Simulation summary

- TmNiBi [F-43m]: r²SCAN electronic permittivity 20.1, ionic permittivity 2.90, refractive index 4.49, birefringence 0.000, reflectance below the gap 0.404, electronic polarisability 13.3 Å³ per formula unit
- Ba2ZnS3 [Pnma]: HSE06 electronic permittivity 4.85, refractive index 2.20, birefringence 0.058, reflectance below the gap 0.141, electronic polarisability 21.2 Å³ per formula unit
- Tl3SbS3 [No. 160]: r²SCAN and r²SCAN+rVV10 electronic permittivity 9.09, ionic permittivity 12.7, refractive index 3.01, birefringence 0.231, reflectance below the gap 0.252, electronic polarisability 33.7 Å³ per formula unit
- WOF3 [No. 19]: r²SCAN+U and HSE06 electronic permittivity 3.83, ionic permittivity 4.97, refractive index 1.96, birefringence 0.478, reflectance below the gap 0.105, electronic polarisability 7.57 Å³ per formula unit
- BaC2S2O6F6 [No. 15]: r²SCAN and r²SCAN+rVV10 electronic permittivity 2.24, ionic permittivity 2.06, refractive index 1.50, birefringence 0.030, reflectance below the gap 0.040, electronic polarisability 16.2 Å³ per formula unit
- In2Ru2O7 [Fd-3m]: PBEsol+U electronic permittivity 8.30, ionic permittivity 14.1, refractive index 2.88, birefringence 0.000, reflectance below the gap 0.235, electronic polarisability 21.0 Å³ per formula unit
- GaAlN2 [No. 156]: HSE06 electronic permittivity 4.61, refractive index 2.15, birefringence 0.033, reflectance below the gap 0.133, electronic polarisability 5.68 Å³ per formula unit; vs experimental value: Al0.5Ga0.5N (alloy, P63mc): electronic permittivity = 4.4 (film, in the basal plane, infrared ellipsometry)
- Sr3YRhO6 [R-3c]: HSE06 electronic permittivity 4.10, refractive index 2.03, birefringence 0.158, reflectance below the gap 0.115, electronic polarisability 19.0 Å³ per formula unit